Crystal  Space group  Case  Functional  Remark  Result  experiment
Ag2ZnGeTe4  I-42m  Bi substituting for Te, 1 in 16  LDA  -  density of states N(E) averaged over approximately EF ± 0.4 eV 0.274 states/eV per atom  -
TlVF2  #166  (11-20) facet, thickness t = 6.5 Å  HSE  doubtful: it includes the strain energy of another functional's geometry  E_surf 0.61 J m⁻²  -
InCu3Sr2Ge4  #115  Hg(In), 1 of 4 replaced  r2SCAN+SOC  -  density of states N(E) averaged over approximately EF ± 0.4 eV 0.317 states/eV per atom  -
HfCu2Sr2Se5  #12  (010) facet, thickness t = 4.0 Å  r²SCAN  -  electron affinity χ 2.98 eV  -
CoOsBaO6  #149  Os(i)^0, supercell of 27 atoms  PBEsol+U  -  M_tot per cell 9 Bohr magnetons; highest spin moment of any atom 2.076 Bohr magnetons  -
In8N3As5  #119  Sb(As) (site 2 of 2), 1 of 10 replaced  GGA-PBEsol  -  density of states N(E) averaged over approximately EF ± 0.4 eV 0.251 states/eV per atom  -
SrO2  #15  (010) facet, thickness t = 5.7 Å  r2SCAN+rVV10  -  electron affinity χ 1.20 eV  -
MgBa5  #12  -  MACE-MPA-0 (machine-learned potential)  -  Hill-averaged shear modulus GH 6.26 GPa; Young's modulus (Voigt–Reuss–Hill average) 15.68 GPa; VRH Poisson's ratio 0.252; isotropic aggregate VP 2.308 km/s; vt (polycrystal) 1.330 km/s; Debye temperature from elastic wave velocities 115.2 K  -
In2YKCl6  #146  V(In)^0 (site 2 of 2), supercell of 30 atoms  r²SCAN  -  theoretical width of the largest electronic gap close to EF 2.404 eV; theoretical energy separation between the highest filled and lowest empty states 0.777 eV  -
ZnAu2Mn  #225  -  MS2  -  net spin moment 1.04 μB per atom  ZnAu2Mn (B2, Pm-3m): saturation moment per atom 1.15 μB
Ti2SiAs3  #115  Hf(Ti), 1 of 8 replaced  rev-vdW-DF2  doubtful: it includes the strain energy of another functional's geometry  substitution energy E_sub -0.25 eV  -
TiHf2Se4Te2  #12  -  rVV10  -  bulk elastic modulus 31 GPa  -
Rh4ScLa2Ge3  #21  -  optB88-vdW  -  density of states N(E) averaged over approximately EF ± 0.4 eV 0.628 states/eV per atom  -
Ga5AlP2As4  #12  -  r²SCAN  -  ΔEf -0.07 eV per atom  -
V2La3N6  #139  -  r²SCAN  -  volume per atom 13.8 Å³/atom  volume 14.01 Å³/atom (diffraction)
Al8Fe4Hf  #139  Mn(Fe), 25% Mn substitution  HSE  -  density of states N(E) averaged over approximately EF ± 0.4 eV 0.317 states/eV per atom; spin polarisation near the Fermi level -21.71 %; M_tot per cell 9.549 Bohr magnetons; highest spin moment of any atom 3.413 Bohr magnetons  -
Cs4Cu2SbBi  #38  Zn(Cu), 12.5% Zn substitution  r²SCAN  -  unit cell dimension a 7.048 Å; b-axis lattice constant 11.87 Å; lattice parameter c 8.004 Å; mean dopant-site bond length (CN = 2) 2.539 Å; relative variation of the volume per atom 0.678 %  -
Al3Zn4AuSr2  #115  V(Sr)^0, 40-site supercell, all Δμ = 0 relative to the elemental phases  WC  doubtful: it includes the strain energy of another functional's geometry  defect formation enthalpy ΔHf 3.35 eV  -
CoPTe  Pca21  (010) surface, 17.4 Å film  GW (G₀W₀@PBE)  -  theoretical Eg (direct) 0.899 eV  -
ErSCl  #59  atomically thin sheet, 1 ML  PET-OMat-S+D3(BJ) (machine-learned potential)  -  energy of cleavage 0.26 J m⁻²  -
double perovskite RuLa2NaO6  -  Mg(Na), 1 of 4 replaced  optB88-vdW  not the ground state  M_tot per cell 11 Bohr magnetons; highest spin moment of any atom 1.781 Bohr magnetons  -
Zr3Ir2NiZn2Ga  Cm  neutral Ni-on-Zn antisite, 27-atom cell, from the pure elements  GGA-PBEsol  -  defect formation enthalpy ΔHf 0.55 eV  -
TaSn2  Fddd  -  r2SCAN+D3(BJ)-ATM  -  volume per atom 22.1 Å³/atom  volume 22.04 Å³/atom (diffraction)
TiCu2Ge  P4/mmm  neutral C interstitial, 32-atom cell  r²SCAN  -  density of states N(E) averaged over approximately EF ± 0.4 eV 0.460 states/eV per atom  -